GGA-PBE run on rhombohedral Al2GaInO6 (R3), -1.6% equibiaxial strain in (0001) finished: computed smallest direct gap = 3.340 eV
GGA-PBE run on orthorhombic CaBr2, +0.5% axial strain in the [010] direction finished: computed smallest direct gap = 4.577 eV
r2SCAN+rVV10 run on tetragonal ZrPbO3 (P4mm) finished: computed smallest direct gap = 3.016 eV
GGA-PBE run on orthorhombic SnGe3O8 (Cmmm), -3% axial strain in the [001] direction finished: computed smallest direct gap = 1.144 eV
HSE run on hexagonal GaSc5N6 (P-6m2) finished: computed smallest direct gap = 2.643 eV
PBE+D3(BJ) run on monoclinic Zn2CdTe3 (Cm), ordering with Cm symmetry, 44% of pairs unlike finished: computed smallest direct gap = 0.775 eV
GLLB-SC run on tetragonal SnTiBa2O6 (P4mm), -0.5% equibiaxial strain in (001) finished: computed smallest direct gap = 4.884 eV
HSE06@PBE run on rhombohedral MgO2 (R-3m) finished: computed smallest direct gap = 4.713 eV; vs measured: MgO2 (Pa-3): optical gap 4.41 eV (nanostructure, UV-Vis absorption)
HSEsol run on SnSi4C5 (I-4m2), at 10 GPa finished: computed smallest direct gap = 1.984 eV
HSE06@PBE run on tetragonal SnPbO2 (P4/nmm), +1.6% equibiaxial strain in (001) finished: computed smallest direct gap = 2.530 eV
PBEsol+SOC run on wurtzite AlSb (P63mc), +2.4% biaxial strain in the (0001) plane, other dimensions held finished: computed smallest direct gap = 0.385 eV; vs measured: unstrained AlSb (zincblende, F-43m): smallest direct gap 2.22 eV
PBE+D3(BJ) run on monoclinic PtZrS4 (P2/m), -2% equibiaxial strain in (100) finished: computed smallest direct gap = 0.764 eV
WC run on monoclinic Al8P3As5 (Cm), ordering with Cm symmetry, 33% of pairs unlike finished: computed smallest direct gap = 1.339 eV
HSE06+D3(BJ) run on monoclinic CuP2 (P21/c), +1.6% axial strain in the [010] direction finished: computed smallest direct gap = 1.506 eV
GGA-PBE run on Ba3HfZr2O9 (Cmmm), +0.5% biaxial strain in the (001) plane finished: computed smallest direct gap = 3.443 eV
HSE run on trigonal Hf2N2S (P-3m1) finished: computed smallest direct gap = 2.798 eV
HSE run on trigonal AlIn2As3 (P3m1) finished: computed smallest direct gap = 0.621 eV
r²SCAN run on trigonal Ga2PAs (P3m1), +1.6% axial strain in the [0001] direction finished: computed smallest direct gap = 1.254 eV; vs measured: GaP0.5As0.5 (alloy, F-43m): smallest direct gap 2.04 eV (polycrystal, 1e+17 carriers per cm³, 300 K, electroreflectance)
HSE run on trigonal BaSb2O6 (P-31m) finished: computed smallest direct gap = 4.775 eV
PBE0@PBE run on orthorhombic Zn3CdMg2O6 (Pmmm), -1.6% equibiaxial strain in (001) finished: computed smallest direct gap = 3.856 eV
GGA-PBEsol run on rhombohedral Zn3Cd2S3Se2 (R3m), -1.5% axial strain in the [0001] direction finished: computed smallest direct gap = 1.220 eV
GGA-PBEsol run on tetragonal NbLaO4 (P-4m2) finished: computed smallest direct gap = 2.061 eV; vs measured: NbLaO4 (monoclinic fergusonite, C2/c): band gap 4.35 eV (powder, UV-vis diffuse reflectance)
r²SCAN run on MgBiSbSe4 (C2/m), +2% uniaxial strain along [100] finished: computed smallest direct gap = 1.407 eV
GW (G0W0 from PBE) run on orthorhombic TiSiO4 (Cmmm) finished: computed smallest direct gap = 2.789 eV